When CaPb3 in Pm-3m is calculated with vdW-DF-cx (remark: without LO-TO splitting), the top zone-centre optical mode is 154 cm⁻¹.
When unstrained SiC (3C (zinc blende), F-43m) is measured, the highest zone-centre phonon is 797.5 cm⁻¹ (292 K, FTIR reflectance). We ran GFN1-xTB (tight binding) on beta-SiC (-1% (111) biaxial strain) (remark: without LO-TO splitting) and found that its top zone-centre optical mode is 709 cm⁻¹.